First-principles data

Co2Pd (Fd-3m, no. 227) | DFT-HSE06 | calculated band gap: 0.0 eV
YNi3Pt2 (P6/mmm) | DFT-r2SCAN | calculated band gap: 0.0 eV
Pa2Os2In (P4/mbm, no. 127) | DFT-r2SCAN | calculated band gap: 0.0 eV
Na2BeBr4 (Pnma) | DFT-HSE06 | calculated band gap: 5.9 eV
LiNiPt2O6 (C2/m, no. 12) | DFT-HSE06 | calculated band gap: 2.0 eV
SrBiO2Cl (Cmcm, no. 63) | DFT-HSE06 | calculated band gap: 4.5 eV [measured: band gap = 3.5 eV (powder)]
Gd2Cu(SO4)2(TeO3)2 (P-1, no. 2) | DFT-HSE06 | calculated band gap: 4.4 eV
Co3(N2H4)2(N3)6 (P21/c, no. 14) | DFT-r2SCAN | calculated band gap: 1.2 eV
Sr2Ag2TeSF2 (P4mm) | DFT-HSE06 | calculated band gap: 1.9 eV
NaLi2PaS4 (P2/m, no. 10) | DFT-HSE06 | calculated band gap: 2.6 eV
C18H20Br2N4O6 (P-1, no. 2) | DFT-HSE06 | calculated band gap: 4.2 eV
Ba2LaTaO6 (Fm-3m, no. 225) | DFT-HSE06 | calculated band gap: 5.0 eV
C12H15FN2O4 (C2, no. 5) | DFT-HSE06 | calculated band gap: 4.4 eV
C14H16N2O8Zn (P-1, no. 2) | DFT-HSE06 | calculated band gap: 2.9 eV
Cs2PdPt2S4 (Fmmm, no. 69) | DFT-HSE06 | calculated band gap: 2.0 eV
CoMnCrO4 (Imma) | DFT-HSE06 | calculated band gap: 2.9 eV
CuZnF6 (R-3, no. 148) | DFT-HSE06 | calculated band gap: 0.0 eV
RbLi4Zn3F12 (Im-3, no. 204) | DFT-HSE06 | calculated band gap: 0.0 eV
Rb2Ag2ZrSeS3 (P1) | r²SCAN+rVV10 | calculated band gap: 2.3 eV
CoRe2O8·4H2O (P-1, no. 2) | DFT-HSE06 | calculated band gap: 3.9 eV
Gd3Pd2 (P21/c, no. 14) | DFT-r2SCAN | calculated band gap: 0.0 eV
Sr3Ca5Mn8O21 (P1, no. 1) | DFT-HSE06 | calculated band gap: 0.0 eV
Cs2BiInBr6 (P21/c) | r²SCAN+rVV10 | calculated band gap: 1.2 eV
Ba3Ga2O6 (I4/mmm, no. 139) | GW (G₀W₀@r²SCAN) | calculated band gap: 2.7 eV
Tl5PS4Br2 (Amm2, no. 38) | DFT-HSE06 | calculated band gap: 1.9 eV
C12H14O6 (C2221, no. 20) | DFT-HSE06 | calculated band gap: 5.1 eV
Tl3GdBr6 (C2, no. 5) | DFT-HSE06 | calculated band gap: 3.9 eV
Na3AgU2Se6 (C2/m, no. 12) | DFT-HSE06 | calculated band gap: 2.0 eV
Li3Mg2OsO6 (C2/m, no. 12) | DFT-HSE06 | calculated band gap: 2.8 eV
Tl2PdI2Cl4 (C2/m, no. 12) | DFT-HSE06 | calculated band gap: 1.2 eV
C22H20N2O8 (P-1, no. 2) | DFT-HSE06 | calculated band gap: 4.1 eV
C4H4AgN3O2 (Pca21) | r²SCAN+rVV10 | calculated band gap: 3.9 eV